Computed values

- W3MoS4Se4 in P3m1, -3% equibiaxial strain in (0001): PBE+D3(BJ) mean electron effective mass 0.44 electron masses
- RbKAl2F8 in Cmmm: rVV10 mean electron effective mass 0.50 electron masses
- Sn3PtS7Se in R3m, -0.5% uniaxial strain parallel to [0001]: PBEsol (remark: doubtful) mean electron effective mass 0.55 electron masses
- ScIn3Ga2P6 in Cm: LDA mean electron effective mass 0.11 electron masses
- TiSnS4 in P3m1: PBE+D3(BJ) mean electron effective mass 0.78 electron masses
- lead fluoride in Fm-3m, +1.2% equibiaxial strain in (001): WC+SOC mean electron effective mass 0.76 electron masses
- HfZrC2O8 in I-4m2, pressure: 6 GPa: PBE mean electron effective mass 1.62 electron masses
- germanium dioxide in Pccn, +4.5% equibiaxial strain in (001): PBEsol mean electron effective mass 0.36 electron masses
- Al4AsSb3 in Cm, +0.75% biaxial strain in the (010) plane: GLLB-SC (remark: doubtful) mean electron effective mass 0.30 electron masses
- BaSrHf2O6 in P4/mmm, sheared by +1.2% between the [110] and [001] axes: rev-vdW-DF2 (remark: doubtful: the result may have an error that comes from the set-up or the analysis) mean electron effective mass 0.47 electron masses
- BiBr3 in P6322: GLLB-SC (remark: doubtful: the result may have an error that comes from the set-up or the analysis) mean electron effective mass 0.42 electron masses
- Al4Sb3P in P-43m, +2% uniaxial strain parallel to [111]: PBEsol mean electron effective mass 0.20 electron masses
- 3R-WS2 in R3m: vdW-DF-C09 mean electron effective mass 0.53 electron masses
- SiGe in Cm, +0.8% uniaxial strain parallel to [010]: LDA (remark: doubtful) mean electron effective mass 0.15 electron masses
- GeZrSi2O8 in I-4m2: WC mean electron effective mass 0.36 electron masses
- zinc sulfide in R3m, sheared by +4.5% between the [11-20] and [0001] axes: PBE mean electron effective mass 0.17 electron masses [lab value: unstrained ZnS (F-43m): electron mass = 0.2 m_e (infrared cyclotron resonance in pulsed fields)]
- Mo2S3Se in P-3m1, +2% equibiaxial strain in (0001): PBE+D3(BJ) (remark: doubtful) mean electron effective mass 0.80 electron masses
- calcium disulfide in I4/mmm: PBE mean electron effective mass 0.57 electron masses
- ScInN2 in P4/mmm: LDA (remark: doubtful) mean electron effective mass 0.11 electron masses
- Ge4SSe3 in Pm: rev-vdW-DF2 mean electron effective mass 0.24 electron masses
- BaMg2P2 in P-3m1: r2SCAN mean electron effective mass 0.40 electron masses
- Li2CaSi2O6 in R-3: PBE mean electron effective mass 0.52 electron masses
- Ga3P2As in P3m1, +1.6% biaxial strain in (0001), no Poisson relaxation: PBEsol mean electron effective mass 0.07 electron masses
- chromium trioxide in Ama2, +3% uniaxial strain parallel to [100]: LDA (remark: doubtful) mean electron effective mass 4.38 electron masses
- CaCdF4 in P4/mmm, +1.6% equibiaxial strain in (100): MS2 mean electron effective mass 0.51 electron masses
- titanium dioxide(B) in C2/m, +0.8% equibiaxial strain in (001): GFN1-xTB (tight binding) (remark: doubtful) mean electron effective mass 2.55 electron masses [lab value: unstrained TiO2 (anatase, I41/amd): electron mass = 1 m_e (approximate)]
- WMo3S8 in Pmm2: PBE+D3(BJ) (remark: doubtful) mean electron effective mass 0.69 electron masses
- B3N2As in P63/mmc, lattice parameters set to B3N2P values: rVV10 (remark: doubtful: the gap is so narrow that the bands may be inverted) mean electron effective mass 0.06 electron masses
- Rb2CaH4 in I4/mmm, -2% biaxial strain in the (110) plane: WC mean electron effective mass 0.71 electron masses
- Ge3Si3N8 in Pm, -3% biaxial strain in (001), no Poisson relaxation: PBE mean electron effective mass 0.40 electron masses
- indium monoselenide, 2D form, +1% in-plane biaxial strain: LDA mean electron effective mass 0.16 electron masses
- Ba4SrZr5O15 in Cmmm: PBE mean electron effective mass 0.51 electron masses